Computed values

According to HSE03, Fe3As in P63/mmc has a mean density of states in a window of roughly ±0.2 eV centred on EF of 0.269 states/eV per atom, a degree of spin polarisation around EF of -22.97 % and a max. atomic spin moment ms of 2.876 μ_B.
According to r²SCAN+SOC, a (11-20)-oriented surface of Ag3Pt in R-3m (7.0 Å thick) (remark: doubtful) has a mean density of states in a window of roughly ±0.2 eV centred on EF of 0.452 states/eV per atom.
At the DFT (PBEsol) level, the (110) surface of Pb6S5 in C2/m (11.8 Å film) shows a mean density of states in a window of roughly ±0.2 eV centred on EF of 0.264 states/eV per atom.
At the DFT (r2SCAN) level, a (11-20)-oriented surface of Cu2NiCo4 in R-3m (4.9 Å thick) shows a mean density of states in a window of roughly ±0.2 eV centred on EF of 0.764 states/eV per atom, a degree of spin polarisation around EF of -55.33 % and a max. atomic spin moment ms of 2.011 μ_B.
According to hybrid DFT (HSE06), the (11-20) surface of Rh3Cu in P-6m2 (6.7 Å film) has a mean density of states in a window of roughly ±0.2 eV centred on EF of 0.991 states/eV per atom.
When AlCo2Ta (Fm-3m) is measured, the ordered moment is 0.75 μB (for Co). According to DFT (PBEsol), Heusler AlCo2Ta has a mean density of states in a window of roughly ±0.2 eV centred on EF of 0.435 states/eV per atom, a mean magnitude of the group velocity on the Fermi surface of 2.928 10⁵ m/s, a degree of spin polarisation around EF of 17.19 % and a max. atomic spin moment ms of 0.994 μ_B.
According to TM, a (110)-oriented surface of In2NiPd in Fm-3m (9.0 Å thick) has a mean density of states in a window of roughly ±0.2 eV centred on EF of 0.481 states/eV per atom.
According to r²SCAN+D4, the (010) surface of In3B2PAs4 in Imm2 (7.6 Å film) has a mean density of states in a window of roughly ±0.2 eV centred on EF of 0.132 states/eV per atom.
According to DFT (r2SCAN), In2B2As3Sb in Cm has a mean density of states in a window of roughly ±0.2 eV centred on EF of 0.109 states/eV per atom.
According to DFT-LDA, a (110)-oriented surface of ZnCuNiRh in F-43m (4.1 Å thick) has a mean density of states in a window of roughly ±0.2 eV centred on EF of 1.510 states/eV per atom, a degree of spin polarisation around EF of -40.73 % and a max. atomic spin moment ms of 0.408 μ_B.
At the DFT (PBEsol) level, the (001) surface of Sr4IrPd in C2/c (12.8 Å film) shows a mean density of states in a window of roughly ±0.2 eV centred on EF of 0.550 states/eV per atom.
According to DFT-LDA, a (100)-oriented surface of Sc2Te in C2/m (22.5 Å thick) has a mean density of states in a window of roughly ±0.2 eV centred on EF of 1.109 states/eV per atom.
At the optB88-vdW level, HfB in Cmcm shows a mean density of states in a window of roughly ±0.2 eV centred on EF of 0.523 states/eV per atom and a mean magnitude of the group velocity on the Fermi surface of 4.267 10⁵ m/s.
According to r²SCAN+rVV10, IrRuMoO6 in P3m1 has a mean density of states in a window of roughly ±0.2 eV centred on EF of 0.252 states/eV per atom, a degree of spin polarisation around EF of 9.11 % and a max. atomic spin moment ms of 1.365 μ_B.
According to r²SCAN+SOC, a (100)-oriented surface of InPtRh2 in I4/mmm (4.0 Å thick) has a mean density of states in a window of roughly ±0.2 eV centred on EF of 1.380 states/eV per atom.
According to DFT (PBEsol), a slab model of the (010) surface of Ga2CoMg (ca. 7 Å thick, in the ordered crystal's own setting) has a mean density of states in a window of roughly ±0.2 eV centred on EF of 0.649 states/eV per atom.